Simulation summary

crystal	space group	system	theory	result	expt.
MgO	Fm-3m	-	PBE0	Debye temperature T_D 947 K	Debye temperature 950 K (cubic, single crystal)
C14 TiMn2	-	-	HSE06	net magnetization 0.03 μB per atom	-
orthorhombic K2AgVS4	Fddd, orthorhombic	-	optB88-vdW	cell volume per atom 25.5 A^3/atom	volume 26.18 Å³/atom (diffraction)
cubic SrF2	Fm-3m, cubic	structure relaxed at the r²SCAN level	r²SCANh	calculated E_g 8.61 eV	-
monoclinic MnB4	P21/c, monoclinic	-	revPBE	spin moment at the Mn site 0.00 μB	-
NaFeO2	Pna21	-	BEEF-vdW	formation energy -1.59 eV atom⁻¹	formation enthalpy -698.3 kJ/mol (orthorhombic, 298 K)
K2Ce(PO4)2	I41/amd	on the r2SCAN structure	r²SCAN0	calculated E_g 4.19 eV	K2Ce(PO4)2 (P21/c): band gap 2.46 eV (optical absorption)
2-MnP4	P-1, triclinic	-	HSE06	calculated E_g^dir 1.74 eV	MnP4 (monoclinic 8-layer (8L), C2/c): band gap 0.28 eV (single crystal, thermal gap, twice the resistivity activation energy, resistivity vs temperature)
skutterudite CeFe4P12	-	-	PBE+U	spin moment at the Ce site 0.00 μB	-
CsCl-type CsI	Pm-3m, cubic	-	B3LYP	unit-cell parameter a 4.767 angstrom	a = 4.571 Å (CsCl type)
C14 ScMn2	P63/mmc	-	AM05	net magnetization 0.00 μB per atom	-
monoclinic BeAl6O10	P21/c, monoclinic	-	r²SCAN0	calculated E_g 8.97 eV	-
monoclinic Pb3BiV3O12	Cc, monoclinic	structure relaxed at the r²SCAN level	LC-ωPBE	calculated E_g 8.70 eV	-
orthorhombic Rb3Ti3O(PO4)3(P2O7)	Pca21, orthorhombic	-	revPBE	cell volume per atom 14.8 A^3/atom	-
spinel MnCr2S4	Fd-3m	-	HSEsol	cell volume per atom 18.1 A^3/atom	volume 18.45 Å³/atom (diffraction)
hexagonal La2O2S	-	-	HSE06+D3	calculated E_g 4.16 eV	-